Simulation summary

When a Li atom occupying a Na lattice site (LiNa) in LaMgNaO$_6$W (space group C2/m) (on 1 of 4 sublattice sites) is calculated with PBEsol, the theoretical largest energy gap near the Fermi level is 3.243 eV and the theoretical energy separation between the highest filled and lowest empty states is 3.243 eV.

When a Hf atom occupying a Ga lattice site (HfGa) in alpha-Ga$_2$O$_3$ (space group R-3c) (Hf doping level: 6.25%) is calculated with PBEsol, the theoretical largest energy gap near the Fermi level is 2.575 eV and the theoretical energy separation between the highest filled and lowest empty states is 0.000 eV. Experimentally, undoped Ga2O3 (α, corundum, R-3c) has a band gap of 5.1 eV.

When a neutral Te-on-S antisite in Zn3S2Te (space group Imm2) (30-atom cell) is calculated with DD-r²SCANH, the theoretical largest energy gap near the Fermi level is 2.737 eV and the theoretical energy separation between the highest filled and lowest empty states is 2.737 eV.

When I substituting for Te (site 1 of 6) in CdZn2Te3 (space group P3m1) (1 in 18) is calculated with HSE06, the theoretical largest energy gap near the Fermi level is 1.454 eV and the theoretical energy separation between the highest filled and lowest empty states is 0.000 eV.

When a Te atom occupying a Bi lattice site (TeBi) (site 2 of 2) in Bi$_2$O$_6$PdSr (space group R3) (on 1 of 8 sublattice sites) is calculated with HSE06 (remark: doubtful: the cells may differ in a second way, such as a distortion that only some of them made, so their differences needn't come from the stated change), the theoretical largest energy gap near the Fermi level is 1.240 eV and the theoretical energy separation between the highest filled and lowest empty states is 1.240 eV.

We ran PBEsol on neutral Bi on the S site (BiS) in BiKS$_2$ (space group P-3m1) (36-atom supercell) and found that its theoretical largest energy gap near the Fermi level is 0.771 eV and its theoretical energy separation between the highest filled and lowest empty states is 0.000 eV. In experiments on undoped BiKS2 (R-3m), the band gap is 1.55 eV (powder, diffuse reflectance).

We ran HSE06+D3(BJ) on Br$_3$Hg$_2$Te (space group P2$_1$/c) and found that its theoretical largest energy gap near the Fermi level is 2.733 eV and its theoretical energy separation between the highest filled and lowest empty states is 2.733 eV. In the lab, Br3Hg2Te (P21/c) shows a band gap of 2.03 eV (optical absorption edge).

When neutral In on the Te site (InTe) (site 4 of 6) in a sheet of BiIn$_2$SbTe$_6$ (20-atom supercell) is calculated with HSE06, the theoretical largest energy gap near the Fermi level is 0.385 eV and the theoretical energy separation between the highest filled and lowest empty states is 0.000 eV.

When an As atom occupying a P lattice site (AsP) in H$_6$LaO$_{12}$P$_3$ (space group P3) (on 1 of 9 sublattice sites) is calculated with DSH, the theoretical largest energy gap near the Fermi level is 9.480 eV and the theoretical energy separation between the highest filled and lowest empty states is 9.480 eV.

When GaAl7P8 (space group P3m1) is calculated with PBEsol, the theoretical largest energy gap near the Fermi level is 1.626 eV and the theoretical energy separation between the highest filled and lowest empty states is 1.626 eV.

We ran MN15 on stannite Cu$_2$HgSe$_4$Sn (space group I-42m) and found that its theoretical largest energy gap near the Fermi level is 1.067 eV and its theoretical energy separation between the highest filled and lowest empty states is 1.067 eV. Measurements on it find a band gap of 0.17 eV (stannite, 300 K, direct).

When a Se atom occupying a S lattice site (SeS) in ordered Cs$_{0.5}$Rb$_{0.5}$S (space group Imm2) (Se doping level: 6.25%) is calculated with M08-SO (remark: doubtful: the step to a band edge, which was taken from another method's bands, may not hold here), the theoretical largest energy gap near the Fermi level is 3.941 eV and the theoretical energy separation between the highest filled and lowest empty states is 3.941 eV.